Simulation summary

Q: What does PET-OMat-S (machine-learned potential) give for trigonal Cd3S2Se4Zn3 (space group #156)?
A: The cell volume per atom is 25.5 Å^3/atom.

Task: estimate the r2SCAN+rVV10 result for Ni2Si (space group Fm-3m).
Answer: cell volume per atom 12.1 Å^3/atom
As measured, Ni2Si (P63/mmc) has a volume of 10.22 Å³/atom (diffraction).

Q: What does r2SCAN+D4 give for monoclinic Ba3In2P4 (space group #15)?
A: The cell volume per atom is 30.1 Å^3/atom.

Q: What does r2SCAN+D3(BJ)-ATM give for monoclinic BeMg2Te3 (space group #9)?
A: The cell volume per atom is 29.2 Å^3/atom.

Q: What does HSE give for trigonal CdCsF6Y (space group #149)?
A: The cell volume per atom is 22.3 Å^3/atom.

Task: estimate the r2SCAN+SOC result for trigonal HfN4Nb2V (space group #156).
Answer: cell volume per atom 10.4 Å^3/atom

Q: What does GFN1-xTB (tight binding) give for tetragonal Al3As2P (space group #119) (under 3 GPa)?
A: The cell volume per atom is 20.7 Å^3/atom.

Task: estimate the r2SCAN+D4 result for CaO (space group F-43m).
Answer: cell volume per atom 17.6 Å^3/atom
When CaO (Fm-3m) is measured, the volume is 13.91 Å³/atom (diffraction).

Q: What does vdW-DF-cx give for monoclinic InN5Sc2Y2 (space group #12)?
A: The cell volume per atom is 12.8 Å^3/atom.

Q: What does r2SCAN+rVV10+SOC give for Pd5SnP (space group P4/mmm)?
A: The cell volume per atom is 15.4 Å^3/atom.

Q: What does TM give for tetragonal Ag2Ca3Zn (space group #123)?
A: The cell volume per atom is 24.3 Å^3/atom.

Q: What does PET-MAD-S 1.6 (machine-learned potential) give for rhombohedral S3Se4Sn8Te (space group #160)?
A: The cell volume per atom is 27.6 Å^3/atom.